1. orthorhombic Cs₂PdAs₂ (#63): PET-OMat-S (machine-learned potential) softest optical mode frequency at q = 0 (negative if unstable) 31.91 cm^-1
2. PbHfN2 (P4/nmm), on the lattice of PbTiN2: r2SCAN conduction-band effective mass 0.22 m_e
3. rocksalt CrN: PBEsol (remark: not the ground state; doubtful) atomic volume 8.3 Å³/atom [experiment: volume = 8.92 Å³/atom (diffraction)]
4. rutile SnO₂: revTPSS orientationally averaged effective hole mass (harmonic average) 1.376 m_e
5. tetragonal Al₂Pt (#123): MACE-MPA-0 (machine-learned potential) (remark: doubtful: it relaxed to a cell whose proportions differ from the given one's by over 8%) formation energy from the elements -0.61 eV atom⁻¹ [experiment: Al2Pt (Fm-3m): formation enthalpy = -252 kJ/mol (quoted from the de Boer and Pretorius compilations)]
6. monoclinic FeCoB₂ (#11), +2% [100] uniaxial strain: PBE a-axis lattice constant 4.039 Å, cell length b 2.991 Å, c 5.235 Å, ρ_calc 7.163 g cm⁻³, mean nearest-neighbour (NN) spacing 1.962 Å, min. B–1NN distance 1.806 Å
7. rhombohedral Li₈ZrO₆ (#148): SevenNet-l3i5+D3(BJ) (machine-learned potential) atomic volume 8.8 Å³/atom
8. hexagonal ScMn₄O₈ (#186): r2SCAN maximum local spin moment 4.380 μB